Calculated properties

Calculations on 2H-SiC (space group P63mc) (-2% biaxial strain in the (0001) plane) with DFT-PBEsol yield an a of 3.016 Å, a unit cell dimension c of 5.072 Å, a calculated density of 3.333 g cm⁻³, a mean nearest-neighbour distance of 1.857 Å, a shortest Si–neighbor distance in the first coordination shell of 1.857 Å and a largest Si–ligand distance in the first coordination shell of 1.891 Å. Experiment gives unstrained SiC (2H, P63mc) a = 3.08 Å (approximate value) and a density of 3.214 g/cm³ (293 K).
With PBE+D3(BJ), we obtain for Ge4S7Se (space group P3m1) (+3% biaxial strain in the (0001) plane) an a of 3.537 Å, a unit cell dimension c of 22.50 Å, a calculated density of 4.046 g cm⁻³, a mean nearest-neighbour distance of 2.464 Å, a shortest S–neighbor distance in the first coordination shell of 2.455 Å and a largest S–ligand distance in the first coordination shell of 2.460 Å.
Calculations on monoclinic VNbO5 (space group Pm) (-0.8% isotropic strain within the (001) plane) with DFT-PBEsol yield an a of 3.745 Å, a length of lattice vector b of 3.584 Å, a unit cell dimension c of 6.425 Å, a calculated density of 4.393 g cm⁻³, a mean nearest-neighbour distance of 1.803 Å and a shortest Nb–neighbor distance in the first coordination shell of 1.874 Å.
Calculations on orthorhombic Sr3P4 (space group Fdd2) (+1.5% [001] uniaxial strain) with DFT-PBEsol yield an a of 14.12 Å, a length of lattice vector b of 17.14 Å, a unit cell dimension c of 5.880 Å, a calculated density of 3.612 g cm⁻³, a mean nearest-neighbour distance of 2.577 Å and a shortest P–neighbor distance in the first coordination shell of 2.234 Å. Experimentally, Sr3P4 (Fdd2) has a = 14.3, b = 17.372, c = 5.839 Å (on the paper's own axes).